{"formula": "BiCdO2Br", "sg": "I4mm", "xc": "r²SCAN+rVV10", "volume [Å³ per atom]": 18.7}
{"formula": "Y3NCl6", "sg": "P-1", "xc": "r²SCAN+rVV10", "volume [Å³ per atom]": 23.8}
{"formula": "LaIrO3", "sg": "Cmcm", "xc": "DFT-r2SCAN", "volume [Å³ per atom]": 12.5}
{"formula": "MgAgAs-type HfNiSn", "xc": "DFT-PBE", "volume [Å³ per atom]": 19.1, "measured": "volume = 18.77 Å³/atom (diffraction)"}
{"formula": "La2CoGe6", "sg": "Pm", "xc": "DFT-r2SCAN", "volume [Å³ per atom]": 21.3}
{"formula": "Ti2MoN3", "sg": "P-62m", "xc": "DFT-r2SCAN", "volume [Å³ per atom]": 9.7}
{"formula": "ScZr2Si6", "sg": "Cmcm", "xc": "DFT-r2SCAN", "volume [Å³ per atom]": 16.8}
{"formula": "ordered Cs0.5Rb0.5PaSe3", "sg": "Amm2", "xc": "r²SCANh", "volume [Å³ per atom]": 33.1}
{"formula": "PdSe2Br6", "sg": "P-1", "xc": "r²SCAN+rVV10", "volume [Å³ per atom]": 30.2}
{"formula": "LiNi2RhO6", "sg": "C2/m", "xc": "DFT-r2SCAN", "volume [Å³ per atom]": 10.4}
{"formula": "LaCoO2", "sg": "R-3m", "xc": "r²SCANh", "volume [Å³ per atom]": 18.2}
{"formula": "V5F12", "sg": "P312", "xc": "r²SCAN+U", "volume [Å³ per atom]": 12.0}
{"formula": "MnPt(CN)2", "sg": "C2/m", "xc": "DFT-r2SCAN", "volume [Å³ per atom]": 12.2}
{"formula": "defect chalcopyrite HgGa2Te4", "sg": "I-4", "xc": "r²SCAN+rVV10", "volume [Å³ per atom]": 31.8}
{"formula": "Pa2O5", "sg": "R-3m", "xc": "DFT-r2SCAN", "volume [Å³ per atom]": 13.6}
{"formula": "Mn2CH2", "sg": "P-3m1", "xc": "DFT-r2SCAN", "volume [Å³ per atom]": 7.0}
{"formula": "KMn3O6", "sg": "Cmcm", "xc": "DFT-PBE", "volume [Å³ per atom]": 14.6}
{"formula": "TbMnWO6", "sg": "Pna21", "xc": "r²SCAN+U", "volume [Å³ per atom]": 11.6}
{"formula": "MnScSb2O6", "sg": "P-1", "xc": "r²SCAN+rVV10", "volume [Å³ per atom]": 15.4}
{"formula": "NpRhIn5", "sg": "P4/mmm", "xc": "DFT-r2SCAN", "volume [Å³ per atom]": 23.2}
{"formula": "TlAl2AsO6", "sg": "P-3", "xc": "r²SCAN+rVV10", "volume [Å³ per atom]": 12.2}
{"formula": "PdF4", "sg": "Cmce", "case": "no spin", "xc": "DFT-r2SCAN", "volume [Å³ per atom]": 12.2, "measured": "PdF4 (Fdd2): volume = 12.57 Å³/atom (diffraction)"}
{"formula": "Os3Ge4As3", "sg": "I4mm", "xc": "DFT-r2SCAN", "volume [Å³ per atom]": 16.4}
{"formula": "MnBe2", "sg": "Fd-3m", "xc": "DFT-r2SCAN", "volume [Å³ per atom]": 9.3}
{"formula": "CrVO3", "sg": "P1", "xc": "r²SCAN+rVV10", "volume [Å³ per atom]": 9.7}
{"formula": "RbI", "sg": "I4/mcm", "xc": "rev-vdW-DF2", "volume [Å³ per atom]": 69.4, "measured": "RbI (Fm-3m): volume = 49.21 Å³/atom (diffraction)"}
{"formula": "La5B2N6", "sg": "C2/m", "xc": "DFT-PBE", "volume [Å³ per atom]": 15.7, "measured": "volume = 15.60 Å³/atom (diffraction)"}
{"formula": "Zr6FeAl2", "sg": "P-62m", "case": "nonmagnetic calculation", "xc": "DFT-r2SCAN", "volume [Å³ per atom]": 20.2, "measured": "Zr6FeAl2 (P-62m): volume = 20.29 Å³/atom (diffraction)"}
{"formula": "Cs3Pt2", "sg": "R-3c", "xc": "r²SCAN+rVV10", "volume [Å³ per atom]": 31.2}
{"formula": "Ti2NbRu", "sg": "P4/mmm", "xc": "DFT-r2SCAN", "volume [Å³ per atom]": 15.9}
{"formula": "NpPd2Si2", "sg": "I4/mmm", "xc": "DFT-r2SCAN", "volume [Å³ per atom]": 17.4}
{"formula": "Eu2HgO4", "sg": "C2/m", "xc": "DFT-r2SCAN", "volume [Å³ per atom]": 18.6}